First-principles data

Compound  Symmetry  System  Method  Remark  Result  lab value
K3GaCl6  No. 225  -  WC  -  volume per atom 28.6 Å³/atom  -
Tl2SrPbI6  No. 12  -  r²SCAN  -  volume per atom 43.0 Å³/atom  -
K5Cl3Br2(100)  No. 12  6.6-Å-thick slab  r²SCAN  -  electron affinity (EA) 1.61 eV  -
bcc Fe  Im-3m  (001) surface, 9.9 Å film  PBE  -  electronic density of states near the Fermi level (within about 0.2 eV) 1.152 states/eV per atom; spin polarization near the Fermi level -13.22 %; largest on-site spin moment 2.922 Bohr magnetons  -
Hf2PtNiSn2  R3m  (11-20) surface, 8.7 Å film  PBEsol  -  E_vac − EF 4.35 eV  -
CdCl2-type MnCl2  -  sheet, 2 monolayers  HSEsol  not the ground state  electron affinity (EA) 3.35 eV  -
HfZrSnSe6  -  neutral hafnium monovacancy (V_Hf) in a sheet, 36-atom supercell  r²SCAN  doubtful: the moment doesn't fit the electron count, so bands are partly filled on this k-mesh  total spin moment ms of the cell 2.528 Bohr magnetons; largest on-site spin moment 0.248 Bohr magnetons  -
Pd2Ni3  C2/m  (100) surface, 7.4 Å film  PBE  -  magnetic moment 0.59 Bohr magnetons per atom  -
α-Ga  -  -  r²SCAN+D3(BJ)  doubtful  ⟨vF⟩ 7.697 10⁵ m/s  -
wurtzite InN  P63mc  (10-10) surface, 12.4 Å film  rSCAN  -  theoretical Eg (direct) 0.347 eV  bulk InN (P63mc): band gap = 0.7 eV (photoluminescence)
Ga3AlP4  No. 121  -  PBEsol  -  calculated density 3.704 g/cm³; mean NN distance 2.357 Å; a 5.445 Å; cell length c 21.77 Å; average nearest-neighbor distance around Ga (CN = 4) 2.357 Å  -
HfTiNbN3  No. 44  -  PET-OMat-S (machine-learned potential)  -  volume per atom 10.9 Å³/atom  -
FeSi-type CoGe(001)  -  9.3-Å-thick slab  PBE  -  surface energy per unit area 1.29 J m-2  -
CrF2(001)  No. 14  9.4-Å-thick slab  PBE  -  largest on-site spin moment 3.863 Bohr magnetons  -
8H-ZnS  No. 186  neutral sulfur monovacancy (V_S) (site 1 of 4), 48-atom supercell  PBE0@PBE  -  theoretical largest energy gap near the Fermi level 3.600 eV; theoretical highest occupied to lowest unoccupied eigenvalue gap 3.600 eV  undoped ZnS (8H, P63mc): band gap = 3.83 eV
GaAl4P5  Imm2  neutral Al vacancy (site 1 of 2), 30-atom cell  PBEsol  doubtful: the moment doesn't fit the electron count, so bands are partly filled on this k-mesh  total spin moment ms of the cell 1.209 Bohr magnetons; largest on-site spin moment 0.149 Bohr magnetons  -